DFT results

Crystal, Space group, Case, Functional, V/N [Å3/atom], experiment
BiCuO6V, P1, -, r²SCAN+rVV10, 12.7, -
MgCo2O3, Immm, -, r²SCAN+U, 9.5, -
Ga2Mg, Immm, nonmagnetic calculation, DFT (r2SCAN), 18.4, Ga2Mg (P63/mmc): volume 19.01 Å³/atom (diffraction)
Ca3O5Ti, P2_1, nonmagnetic calculation, DFT (r2SCAN), 13.3, -